Within PBEsol, BeZn₃Te₄ in P3m1 is found to have a lattice constant a of 4.199 Å, a unit cell dimension c of 13.87 Å, a density of 5.608 g/cm³, a mean nearest-neighbor separation of 2.554 Å, a minimum first-shell distance around Be of 2.444 Å and a longest Be bond length in the first coordination shell of 2.531 Å.

ordered Hf₀.₅Zr₀.₅TiMoN₃ in Pm ((001) in-plane biaxial strain of -1%) was studied in r2SCAN, where its lattice constant a equals 5.363 Å, its b-axis lattice constant equals 3.037 Å, its unit cell dimension c equals 7.711 Å, its density equals 8.480 g/cm³, its mean nearest-neighbor separation equals 2.109 Å and its minimum first-shell distance around Zr equals 2.179 Å.

α-manganese telluride was studied in PBE (remark: not the ground state), where its lattice constant a equals 4.223 Å, its unit cell dimension c equals 5.912 Å, its density equals 6.639 g/cm³ and its mean nearest-neighbor separation equals 2.851 Å. Experimentally, MnTe (P63/mmc) has a = 4.147, c = 6.711 Å (α, NiAs type, 298 K) and a density of 6 g/cm³ (hexagonal, 298 K).

Within rev-vdW-DF2, ordered Sn₀.₂₅Ge₀.₇₅Se in Pm (uniaxial strain ε = -1.2% along [010]) is found to have a lattice constant a of 4.466 Å, a b-axis lattice constant of 3.916 Å, a unit cell dimension c of 11.20 Å, a density of 5.533 g/cm³, a mean nearest-neighbor separation of 2.614 Å and a minimum first-shell distance around Ge of 2.567 Å.

ordered Si₀.₈₇₅Ge₀.₁₂₅ in Cm was studied in PBEsol, where its lattice constant a equals 14.35 Å, its b-axis lattice constant equals 3.845 Å, its unit cell dimension c equals 6.657 Å, its density equals 2.749 g/cm³, its mean nearest-neighbor separation equals 2.353 Å and its lattice angle β of the conventional cell equals 117.6 deg.

CoCuAl in F-43m ((111) in-plane biaxial strain of +1.5%) was studied in PBE, where its lattice constant a equals 5.556 Å, its density equals 5.795 g/cm³, its mean nearest-neighbor separation equals 2.393 Å, its minimum first-shell distance around Cu equals 2.387 Å, its longest Cu bond length in the first coordination shell equals 2.412 Å and its strain perpendicular to the (111) plane equals -2.577 %.

DyPtBi in F-43m was studied in PBEsol, where its lattice constant a equals 6.663 Å, its density equals 12.72 g/cm³ and its mean nearest-neighbor separation equals 2.885 Å. Experiment gives DyPtBi (F-43m) a = 6.644 Å (single crystal).

ordered GeS₀.₅Se₀.₅ in P2₁/m (uniaxial strain ε = -0.8% along [100]) was studied in rev-vdW-DF2, where its lattice constant a equals 4.321 Å, its b-axis lattice constant equals 3.802 Å, its unit cell dimension c equals 10.76 Å, its density equals 4.814 g/cm³, its mean nearest-neighbor separation equals 2.496 Å and its minimum first-shell distance around S equals 2.450 Å.

Within PBEsol, ordered BaFe₂S₁.₅Se₁.₅ in Amm2 (remark: doubtful) is found to have a lattice constant a of 5.228 Å, a b-axis lattice constant of 8.771 Å, a unit cell dimension c of 10.63 Å, a density of 5.660 g/cm³, a mean nearest-neighbor separation of 2.361 Å and a minimum first-shell distance around S of 2.147 Å.

Within PBE, a freestanding sheet of NbSSe is found to have a lattice constant a of 3.407 Å, a mean nearest-neighbor separation of 2.523 Å, a thickness t measured between outermost atomic centres of 3.231 Å, a minimum first-shell distance around Se of 2.620 Å and a longest Se bond length in the first coordination shell of 2.620 Å.

TiWRu₃Ni₃ in Pmm2 was studied in PBE, where its lattice constant a equals 3.693 Å, its b-axis lattice constant equals 3.757 Å, its unit cell dimension c equals 7.583 Å, its density equals 11.22 g/cm³ and its mean nearest-neighbor separation equals 2.618 Å.

CaTiCl₅ in C2/c was studied in PBEsol, where its lattice constant a equals 10.94 Å, its b-axis lattice constant equals 7.793 Å, its unit cell dimension c equals 9.253 Å, its density equals 2.447 g/cm³, its mean nearest-neighbor separation equals 2.424 Å and its lattice angle β of the conventional cell equals 114.2 deg.

Within PBEsol, Ir2Co5Ni in C2/m (-1.6% uniaxial strain along [100]) is found to have a lattice constant a of 8.563 Å, a b-axis lattice constant of 5.156 Å, a unit cell dimension c of 4.338 Å, a density of 13.45 g/cm³, a mean nearest-neighbor separation of 2.499 Å and a minimum first-shell distance around Ir of 2.499 Å.

Within r²SCAN+D3(BJ), CdAl₂SnO₆ in P-3m1 is found to have a lattice constant a of 3.155 Å, a unit cell dimension c of 13.37 Å, a density of 5.491 g/cm³ and a mean nearest-neighbor separation of 1.905 Å.

Lu₄Ag₂LiCuS₈ in Cm ((001) in-plane biaxial strain of -1.5%) was studied in PBEsol, where its lattice constant a equals 12.45 Å, its b-axis lattice constant equals 7.596 Å, its unit cell dimension c equals 9.193 Å, its density equals 6.435 g/cm³, its mean nearest-neighbor separation equals 2.406 Å and its minimum first-shell distance around Ag equals 2.405 Å.

Within PBE+D3(BJ), WMoSe4 in Pmmn (+0.5% uniaxial strain along [010]) is found to have a lattice constant a of 3.278 Å, a b-axis lattice constant of 12.82 Å, a unit cell dimension c of 5.679 Å, a density of 8.289 g/cm³, a mean nearest-neighbor separation of 2.530 Å and a minimum first-shell distance around Mo of 2.528 Å.

Within LDA, Y₂HfSiO₇ in Cm is found to have a lattice constant a of 6.742 Å, a b-axis lattice constant of 9.066 Å, a unit cell dimension c of 5.123 Å, a density of 5.356 g/cm³, a mean nearest-neighbor separation of 1.840 Å and a lattice angle β of the conventional cell of 100.6 deg.

gold(I) bromide (AuBr) in P4₂/ncm was studied in PBE+D3(BJ), where its lattice constant a equals 4.207 Å, its unit cell dimension c equals 12.35 Å, its density equals 8.415 g/cm³, its mean nearest-neighbor separation equals 2.485 Å, its minimum first-shell distance around Br equals 2.485 Å and its longest Br bond length in the first coordination shell equals 2.485 Å. Experimentally, it has a = 4.296, c = 12.146 Å (diffraction). Experimentally, AuBr (phase not stated) has a density of 7.9 g/cm³.

Within PBEsol, CaMg₃H₈ in Immm (at 4.5 GPa) is found to have a lattice constant a of 6.264 Å, a b-axis lattice constant of 6.140 Å, a unit cell dimension c of 6.428 Å, a density of 1.626 g/cm³, a mean nearest-neighbor separation of 1.901 Å and a minimum first-shell distance around H of 1.842 Å.

SrPbHfTiO6 in Pm (at 6 GPa) was studied in r2SCAN, where its lattice constant a equals 4.001 Å, its b-axis lattice constant equals 3.976 Å, its unit cell dimension c equals 7.996 Å, its density equals 8.055 g/cm³, its mean nearest-neighbor separation equals 2.056 Å and its mean bond length between the Sr site and its 4 nearest neighbours equals 2.656 Å.

Mn4Pd7Ge6 in Im-3m was studied in PBE, where its lattice constant a equals 8.176 Å.

PtNiSi₂ in Pm was studied in PBEsol, where its lattice constant a equals 5.740 Å, its b-axis lattice constant equals 3.396 Å, its unit cell dimension c equals 7.956 Å, its density equals 9.992 g/cm³, its mean nearest-neighbor separation equals 2.361 Å and its lattice angle β of the conventional cell equals 94.86 deg.

Ga₂BP₃ in Imm2 (at 10 GPa) was studied in r2SCAN, where its lattice constant a equals 3.500 Å, its b-axis lattice constant equals 10.62 Å, its unit cell dimension c equals 5.085 Å, its density equals 4.274 g/cm³, its mean nearest-neighbor separation equals 2.061 Å and its minimum first-shell distance around B equals 1.934 Å.

Within r2SCAN, Ge₃SeTe₂ in C2/m (at 4 GPa) is found to have a lattice constant a of 7.023 Å, a b-axis lattice constant of 12.17 Å, a unit cell dimension c of 7.012 Å, a density of 6.493 g/cm³, a mean nearest-neighbor separation of 2.823 Å and a minimum first-shell distance around Se of 2.794 Å.

Ta₂NbVO₁₀ in Pm was studied in PBE, where its lattice constant a equals 3.970 Å, its b-axis lattice constant equals 3.801 Å, its unit cell dimension c equals 12.77 Å, its density equals 5.736 g/cm³, its mean nearest-neighbor separation equals 1.836 Å and its lattice angle β of the conventional cell equals 90.02 deg.

NaCl-type gadolinium nitride (at 12 GPa) was studied in PBEsol, where its lattice constant a equals 4.818 Å, its density equals 10.17 g/cm³, its mean nearest-neighbor separation equals 2.409 Å, its minimum first-shell distance around Gd equals 2.409 Å, its longest Gd bond length in the first coordination shell equals 2.409 Å and its volume change equals -6.349 %. Experiment gives GdN (Fm-3m) at ambient pressure a = 4.999 Å. Experiment gives GdN (NaCl type, Fm-3m) at ambient pressure a density of 9.1 g/cm³.

NaSrHg₂ in Fm-3m was studied in PBEsol, where its lattice constant a equals 7.626 Å, its density equals 7.665 g/cm³ and its mean nearest-neighbor separation equals 3.302 Å.

PtPd₂NiSi₄ in Pm was studied in LDA, where its lattice constant a equals 5.424 Å, its b-axis lattice constant equals 3.462 Å, its unit cell dimension c equals 5.837 Å, its density equals 8.773 g/cm³, its mean nearest-neighbor separation equals 2.354 Å and its lattice angle β of the conventional cell equals 90.26 deg.

Within PBEsol, 39R-SiC in R3m (+3% biaxial strain in the (0001) plane) is found to have a lattice constant a of 3.173 Å, a unit cell dimension c of 97.66 Å, a density of 3.049 g/cm³, a mean nearest-neighbor separation of 1.896 Å, a minimum first-shell distance around C of 1.894 Å and a longest C bond length in the first coordination shell of 1.932 Å. Experiment gives unstrained SiC (33R, R3m) a = 3.08, c = 83.1 Å. Experiment gives unstrained SiC (α, P63mc) a density of 3.2 g/cm³ (ceramic, sintered).

Mg₄AuBi₂Sb₃ in Pm (uniaxial strain ε = +2.4% along [100]) was studied in PBE, where its lattice constant a equals 7.616 Å, its b-axis lattice constant equals 4.745 Å, its unit cell dimension c equals 8.683 Å, its density equals 5.718 g/cm³, its mean nearest-neighbor separation equals 2.832 Å and its minimum first-shell distance around Au equals 2.663 Å.

Within PBE, titanium dioxide (TiO₂) in Pnma is found to have a lattice constant a of 5.973 Å, a b-axis lattice constant of 3.770 Å, a unit cell dimension c of 9.061 Å, a density of 2.600 g/cm³, a mean nearest-neighbor separation of 1.841 Å and a minimum first-shell distance around Ti of 1.784 Å. Experimentally, TiO2 (rutile, P42/mnm) has a density of 4.26 g/cm³ (white pigment).

Within PBE, a freestanding sheet of yttrium(III) selenide (Y₂Se₃) is found to have a lattice constant a of 4.151 Å, a mean nearest-neighbor separation of 2.815 Å and a thickness t measured between outermost atomic centres of 6.482 Å.